compound; space group; theory; bulk modulus B [GPa]; observed
cubic Cs2KIrH6; No. 225; LDA; 29; -
tetragonal BaZn4Ge2Si; No. 123; GGA-PBEsol; 68; -
SrMnCoAs2; F222; SevenNet-0 (machine-learned potential); 61; -
NiBiSe; Pmn21; GGA-PBEsol; 96; -
cubic Mo6RhNi; No. 200; GGA-PBEsol; 277; -
trigonal CsRbTeSe; No. 156; PET-OMAD-S (machine-learned potential); 13; -
rhombohedral V3Mo3Pd2; No. 155; PET-OMat-S (machine-learned potential); 212; -
tetragonal La2AsTe; No. 123; N12; 62; -
tetragonal Cd4HgTe5; No. 82; PET-OMAD-S (machine-learned potential); 40; -
rhombohedral Nb2GaAl3; No. 166; GGA-PBEsol; 149; -
trigonal Mg2Ir3Sb; No. 164; HSE; 193; -
Ca4AsS2Cl; I4/mmm; LDA; 56; -
tetragonal Zr5Li; No. 123; GGA-PBEsol; 59; -
Li2PbGeSe4; I-42m; GGA-PBEsol; 40; -
tetragonal CuCo2Al3; No. 123; HSE; 165; -
Ga2Al4P5As; P3m1; GGA-PBEsol; 83; -
orthorhombic CaMn2NP; No. 63; PET-OMat-S (machine-learned potential); 131; -
rhombohedral TaW3Mo3Al; No. 146; GGA-PBEsol; 257; -
Ga2SbTe4; I4/m; HSE; 15; -
orthorhombic Sb2Te3; No. 62; PET-OMat-S+D3(BJ) (machine-learned potential); 28; Sb2Te3 (alpha, rhombohedral, R-3m): bulk modulus = 36.1 GPa (powder, equation of state from earlier experiments)
cubic NiIn4; No. 221; GGA-PBEsol; 60; -
orthorhombic Ge4SSe2Te; No. 65; PET-OMat-S (machine-learned potential); 54; -
monoclinic HfZrSnS6; No. 8; rVV10; 37; -
CoPtMn; Imm2; PET-OMat-S (machine-learned potential); 306; -
tetragonal Cr3WSb8; No. 89; GGA-PBEsol; 95; -
tetragonal CaIr2SiPb; No. 107; PET-OMAD-S (machine-learned potential); 100; -
MgCaScIn; F-43m; GGA-PBEsol; 48; -
SrThBr6; R-3; PET-MAD-S 1.6 (machine-learned potential); 12; -
hexagonal TaTi2AlB8; No. 191; GGA-PBEsol; 250; -
rhombohedral Mg2ScWO6; No. 146; PET-OMAD-S (machine-learned potential); 165; -
rhombohedral SrCa3S4; No. 166; GGA-PBEsol; 59; -
monoclinic LiH3S2; No. 12; SevenNet-0+D3(BJ) (machine-learned potential); 19; -